Compound, Symmetry, Theory, Volume [A^3/atom], measured
NiAs-type titanium monoantimonide, P63/mmc, LDA, 20.9, volume = 22.91 Å³/atom (diffraction)
C3Lu2W2, C2/m, SevenNet-l3i5 (machine-learned potential), 14.1, -